ZnAgCl3 (P-31m) was studied in DFT (r2SCAN) (remark: without LO-TO splitting), where its highest optical phonon frequency at Γ equals 270 1/cm.
ZrMn2O6 (P-31m) (at 10 GPa) was studied in hybrid DFT (HSE06) (remark: not the ground state), where its net magnetic moment μ equals 0.7 Bohr magnetons per atom.
Within PET-OMat-S (machine-learned potential), Sr2GaAuN (P4/mmm) is found to have a B0 of 45 GPa.
Within PET-OMAD-S (machine-learned potential), TaZnGe2 (P4/mmm) is found to have an elastic tensor component C11 of 206.7 GPa, an elastic tensor component C12 of 57.67 GPa, an elastic tensor component C13 of 112.7 GPa, an elastic tensor component C33 of 217.1 GPa and an elastic tensor component C44 of 51.15 GPa.
Within HSE03+SOC, ZrSe3 (zirconium triselenide) (P21/m) (+1.5% equibiaxial strain in (001)) is found to have a calculated direct band gap of 1.260 eV.
BaSrPd2Ga2 (P-3m1) was studied in DFT (r2SCAN), where its mean atomic volume equals 26 Å3/atom.
Within DFT (r2SCAN), TaMnCoAl (F-43m) is found to have a min. optical phonon freq. at Γ (imag. as negative) of 214.4 1/cm, an average κL at 300 K of 26.75 W/m·K and an isotopically pure lattice thermal conductivity κ_pure at 300 K, averaged over x, y and z of 26.75 W/m·K.
Within optB88-vdW, InBNAs (Amm2) is found to have a calculated direct band gap of 0.710 eV.
Within rVV10, Co4N (Pm-3m) is found to have a net magnetic moment μ of 1.3 Bohr magnetons per atom.
Within hybrid DFT (HSE06), rock-salt silicon carbide (remark: doubtful: it includes the strain energy of another functional's geometry) is found to have an energy difference ΔE with respect to the P63mc phase of 793.1 meV/atom.
Ti2Cu (I4/mmm) was studied in hybrid DFT (HSE06), where its calculated band gap equals 0.0 eV.
In2GaP2As (I-4m2) (+3% equibiaxial strain in (001)) was studied in r2SCAN50, where its calculated band gap equals 3.0 eV.
Within hybrid DFT (HSE06), PbHfO3 (lead hafnate) (C2/m) is found to have a ΔHf of -2.6 eV/atom.
Within MS0, Sc6Zn2CO (Fm-3m) (remark: doubtful: the cell and its end members may not have kept one structure) is found to have an energy relative to the composition-weighted average of Sc3ZnO and Sc3ZnC in their Pm-3m forms of -45.83 meV/atom.
Within BLYP, K4Pd2SO5 (Cm) (remark: doubtful: it includes the strain energy of another functional's geometry) is found to have an energy relative to the composition-weighted average of K2PdO3 and K2PdS3 in their C2/m forms of 52.79 meV/atom.
hexagonal magnesium boron nitride was studied in r2SCANh, where its mean atomic volume equals 12 Å3/atom. Experimentally, it has a volume of 12.46 Å³/atom (diffraction).
LaCoC2 (Amm2) was studied in hybrid DFT (HSE06) (remark: doubtful: it includes the strain energy of another functional's geometry), where its ΔHf equals -0.2 eV/atom.
Within DFT (LDA), Ag2AlGaSSe3 (P1) is found to have an average electron effective mass of 0.11 m₀.
CdZn3S3Se (Pmm2) was studied in SevenNet-l3i5+D3(BJ) (machine-learned potential), where its mean atomic volume equals 22 Å3/atom.
Within DFT (PBEsol), NbCr2C2N (Amm2) is found to have a DOS near EF (about ±0.4 eV) of 0.371 states/eV per atom.
NaLi2BiBr6 (R-3) was studied in DFT (r2SCAN) (remark: without LO-TO splitting), where its highest optical phonon frequency at Γ equals 251 1/cm.
Within WC, Pt3AuZn4 (P4/mmm) is found to have a DOS near EF (about ±0.2 eV) of 0.247 states/eV per atom.
Within DFT (PBEsol), SrZnGa2O5 (C2) (remark: without LO-TO splitting) is found to have a highest optical phonon frequency at Γ of 753 1/cm.
Within DFT (r2SCAN), CsK3NaH5 (Cm) is found to have a direction-averaged optical dielectric constant of 2.733 and a long-wavelength index of refraction (isotropic average) of 1.653.